We ran r2SCAN+rVV10 on rhombohedral Bi1 Sn1 Te3 [#160] and found that its V/N is 33.2 Å³/atom.
We ran r2SCAN+rVV10 on Ag7Te3S [R3m] and found that its ρ$_{calc}$ is 7.58 g/cm3, its formation energy with respect to competing phases is 52 meV atom⁻¹, its E$_{coh}$ per atom is 3.01 eV/atom and its DOS at E$_F$ is 0.38 per eV per atom.
When tetragonal Ag1 In1 Te4 Zn2 [#121] (temperature: 300, grain: 20) is calculated with Boltzmann equation in r2SCAN+rVV10, the κ$_l$,avg (300 K, phonon BTE, r2SCAN) is 3.62 W/(m K), the r2SCAN BTE phonon thermal conductivity κ$_{ph}$ in the direction of poorest heat conduction at 300 K is 3.34 W/(m K), the κ$_{ph}$ anisotropy ratio (max/min, 300 K, r2SCAN-BTE) is 1.13, the mean relative spectral width of the phonon modes at 300 K from Boltzmann transport theory at the r²SCAN level is 1.80 %, the relative coherence contribution to the lattice thermal conductivity at 300 K (BTE, r2SCAN) is 2.40 % and the κ$_l$,avg at T = 300 K and grain size d = 20 nm from r²SCAN Boltzmann transport calculations is 1.12 W/(m K).
We ran r2SCAN+rVV10 on trigonal O12 Rb2 Te1 W3 [#159] and found that its V/N is 15.3 Å³/atom. In experiments on it, the volume is 15.46 Å³/atom (diffraction).
When orthorhombic La2 O5 Zr1 [#62] is calculated with r2SCAN, the static dielectric constant κ is 27.3.
When monoclinic Au1 I2 [#12] is calculated with r2SCAN+rVV10, the ΔH$_f$ is -0.02 eV/atom.
We ran r2SCAN+D4 on TiTeSe [P3m1] and found that its hyperbolic bandwidth is 0.06 eV, its C* value in CIELAB colour space is 4, its CIELAB lightness is 65, its CIELAB red–green component is -3, its CIELAB yellow-blue coordinate b* is 3 and its smallest principal value of ħω_p is 0.66 eV.
When tetragonal Bi1 Ni1 O4 [#109] is calculated with r2SCAN+U, the ρ$_{calc}$ is 7.82 g/cm3 and the formation energy with respect to competing phases is 97 meV atom⁻¹.